First-principles data

r²SCAN predicts that Ca2Pd2Sn (space group Fdd2) has a G of 23.2 GPa, a modulus of elasticity of 61.7 GPa, a lateral contraction ratio ν of 0.33, a density ρ of 5.90 g/cm³, an inverse volume compressibility of 60.2 GPa and a universal elastic anisotropy index of 0.44.

HSE predicts that K3Ca2PtO6 (space group C2/m) has a theoretical direct gap Eg^dir of 1.04 eV.

r²SCAN predicts that Hf4AlC2N (space group P6_3/mmc) has a ⟨V_Bader⟩(Hf) of 12.6 Å3, a ⟨V_Bader⟩(Al) of 23.6 Å3, a ⟨V_Bader⟩(C) of 13.6 Å3 and a ⟨V_Bader⟩(N) of 12.7 Å3.

r2SCAN+U gives Ca4Ni3CoSi8O24 (space group P2) a Ni 3d electron count per atom (filled states) of 8.2, an occupied Ni 3d band center relative to the valence band maximum of -2.58 eV, a Co 3d electron count per atom (filled states) of 7.2, an occupied Co 3d band center relative to the valence band maximum of -2.12 eV, a Si 3p electron count per atom (filled states) of 0.9 and an occupied Si 3p band center relative to the valence band maximum of -5.49 eV.

r²SCAN gives MgRh2Cu (space group C2/m) a volume-normalized absorption cross section of a small nanosphere in water (400–700 nm) of 17 μm²/μm³ and a volume-normalized absorption cross section of a small nanosphere in water (700–1350 nm) of 3.6 μm²/μm³.

HSE gives CaPu3Br8 (space group R-3m) a theoretical direct gap Eg^dir of 0.87 eV.

r²SCAN gives Mg4AuIn3 (space group P4/mmm) an interband ε2 at 0.5 eV of 44, an interband ε2 at 0.75 eV of 26, an interband ε2 at 1 eV of 51, an interband ε2 at 1.25 eV of 39, an interband ε2 at 1.5 eV of 20 and an interband ε2 at 2 eV of 15.

r2SCAN+U gives CsNa2Fe3(P2O7)2Cl (space group C2/c) a cell volume per atom of 13 Å^3/atom. In experiments on it, the volume is 13.21 Å³/atom (273 K, diffraction).